Simulation summary

compound  symmetry  case  method  average volume per atom [Å³/atom]  expt.
Lu2Sc4SiS5  Cm  -  DFT (r2SCAN)  18.9  -
Zn₃MoO₆  No. 146  -  r²SCAN+U  10.8  -
Mg₆GeN₂Se  No. 225  -  DFT (r2SCAN)  15.1  -
NaNi2O4  Pmmn  -  r²SCAN+U  11.0  -
RbMoSbO₆  No. 46  -  DFT (r2SCAN)  15.3  -
K₂ZnV₂O₇  No. 15  -  r²SCAN+U  16.5  -
BiInS2  P63/mcm  -  r²SCAN+rVV10  26.1  -
Cd₂FeNbO₆  No. 146  -  r²SCAN+U  11.8  -
LiZn₂GeO₄  No. 121  -  DFT (r2SCAN)  11.9  -
CoNi  No. 166  -  DFT (r2SCAN)  10.6  -
(NH₄)₂PbBiTe₂F₃  No. 160  -  optB86b-vdW  15.7  -
CoGa  No. 162  -  DFT (r2SCAN)  12.1  CoGa (Pm-3m): volume = 11.98 Å³/atom (diffraction)
CeNI  P4/nmm  -  r²SCAN+rVV10  24.5  -
kyawthuite (BiSbO₄)  -  -  DFT (r2SCAN)  13.1  volume = 12.86 Å³/atom (293 K, diffraction)
MgHf₂ZrN₄  No. 139  -  DFT (r2SCAN)  11.4  -
Al₄Sb₃Te  No. 121  -  DFT (r2SCAN)  29.9  -
ordered Mg₀.₂₅Cd₀.₂₅Zn₀.₅P  No. 4  -  DFT (r2SCAN)  18.9  -
Ti3Ru3AsP2  Pnma  -  r²SCAN+rVV10  14.0  -
TiNbS₃  No. 156  -  DFT (r2SCAN)  18.4  -
Al₂O₃  No. 148  -  DFT (r2SCAN)  8.8  Al2O3 (R-3c): volume = 8.50 Å³/atom (diffraction)
TlTbF₄  No. 156  -  DFT (r2SCAN)  17.1  -
Cs₃SrSiS₄I  No. 14  -  DFT (r2SCAN)  35.8  -
ordered Cs₂.₅Rb₀.₅InBiAs  No. 5  -  r²SCAN+rVV10  43.1  -
Na₃P  No. 198  non-spin-polarized  DFT (r2SCAN)  21.0  Na3P (P63/mmc): volume = 23.32 Å³/atom (165 K, diffraction)